Be₂GaGeSiN₅ (C222, orthorhombic) | r2SCAN | volume: 9 Å³/atom
Ca2PbO4 (Pbam) | HSE06 | volume: 14 Å³/atom; vs measured: volume 13.73 Å³/atom (diffraction)
yttrium(II) oxide (Fm3̄m, cubic) | r2SCAN | shear modulus: 90 GPa | Young's modulus: 226 GPa
AgCu₂NbTe₄ (P4̄2m, tetragonal) | r2SCAN | calculated band gap: 1.1 eV
Zr₁₁WC₁₂ (C2/m, monoclinic) | r2SCAN | density: 7.22 g/cm³ | energy above competing phases: 13 meV/atom | cohesive energy: 7.67 eV/atom | states at Fermi level: 0.20 per eV per atom
ordered CuGa₀.₅Al₀.₅Te₂ (Pmn2₁, orthorhombic) | r2SCAN | density: 5.57 g/cm³ | energy above competing phases: 13 meV/atom | cohesive energy: 3.28 eV/atom
YPt₂Cu₆Au₄ (Immm, orthorhombic) | r2SCAN | energy of formation: -0.3 eV/atom
ordered KGa₀.₅Al₀.₅Te₀.₅Se₁.₅ (Cmmm, orthorhombic) | the study of doping limits (r²SCAN, against HSE06's band edges) | p-type doping limit above the valence-band top: -0.35 eV | n-type doping limit below the conduction-band bottom: 1.24 eV
Ba2BiGaO6 (Fm-3m), neutral Bi vacancy, Bi-rich | r2SCAN | defect formation energy: 8.0 eV
LiMg2BeGa3Te8 (P-4) | r2SCAN | bulk modulus: 34 GPa
Li₂W₅S₁₂ (P2, monoclinic) | the study of doping limits (r²SCAN+rVV10, against HSE06's band edges) | p-type doping limit above the valence-band top: 0.47 eV | n-type doping limit below the conduction-band bottom: 0.94 eV | lower doping limit: 0.47 eV
LaRhSe₃ (Pnma, orthorhombic) | r2SCAN | volume: 22 Å³/atom
BiInSe₃ (R3m, rhombohedral) | r²SCAN+rVV10 | bulk modulus: 35 GPa
Be2HfZrTe2 (P-3m1) | r²SCAN+rVV10 | net moment: 0.0 μB/atom
Heusler MgPd₂Sb | r²SCAN+rVV10 | net moment: 0.0 μB/atom
Si2As2O7 (P-1) | r²SCAN+rVV10 | energy of formation: -2.2 eV/atom